Simulation summary

* Ba2BiInSe5 (Cmc21): LDA mean atomic volume 28.6 Å3/atom; vs expt.: volume = 30.29 Å³/atom (293 K, diffraction)
* B1 rubidium bromide: rVV10 elastic constant C33 41.2 GPa, elastic constant C44 3.5 GPa, elastic constant C66 3.5 GPa; vs expt.: C44 = 3.8 GPa (295 K)
* SnGaKSe4 (I222): LDA calculated VBM–CBM gap 1.41 eV; vs expt.: SnGaKSe4 (γ, cubic, Pa-3): band gap = 2.1 eV
* NiLu (Pnma): HSE06 length of lattice vector a 6.653 angstrom, unit-cell parameter b 4.325 angstrom, c-axis lattice parameter 5.184 angstrom
* CeTl2P2S7 (P2_1/c): LDA length of lattice vector a 8.745 angstrom, unit-cell parameter b 6.566 angstrom, c-axis lattice parameter 20.229 angstrom, ∠(a, c) 107.05 °
* B2 nitinol: rVV10 B0 162 GPa; vs expt.: bulk modulus = 140 GPa (B2)
* Ta2K3AsS11 (Cc): HSE06 enthalpy of formation -0.93 eV/atom
* EuIn2As2 (P63/mmc): HSEsol length of lattice vector a 4.195 angstrom, c-axis lattice parameter 17.783 angstrom; vs expt.: a = 4.207, c = 17.889 Å (single crystal, single-crystal X-ray diffraction)